Computed values

TiO$_{2}$-II (Pbcn) by DFT-PBEsol => lattice constant a 4.545 Å, lattice constant b 5.500 Å, lattice constant c 4.891 Å; vs experiment: a = 4.531, b = 5.501, c = 4.906 Å (powder, on the paper's own axes)
TiGeSi (Fdd2), Zr$_{\mathrm{Ti}}$, dopant: Zr, 8.33% by DFT-r2SCAN => lattice constant a 4.931 Å, lattice constant b 8.681 Å, lattice constant c 8.468 Å, mean distance from the doped site to its 10 nearest neighbours 2.791 Å, change in volume per atom 1.475 %
Pa-Ir compound PaIr$_{3}$ (P4/mmm), Ag$_{\mathrm{Ir}}$ (site 2 of 2), biaxial ε$_{∥}$ = +2.4% on (001), doping level 1/24 by DFT-PBEsol => lattice constant a 4.134 Å, lattice constant c 3.954 Å, mean distance from the doped site to its 12 nearest neighbours 2.905 Å, change in volume per atom -0.010 %
tungsten molybdenum carbide W$_{2}$MoC$_{3}$ (P$\bar{6}$m2), P$_{\mathrm{C}}$ (next to 6 W), 1 out of 12 by DFT-r2SCAN => lattice constant a 2.948 Å, lattice constant c 8.602 Å, mean distance from the doped site to its 6 nearest neighbours 2.314 Å, change in volume per atom 3.381 %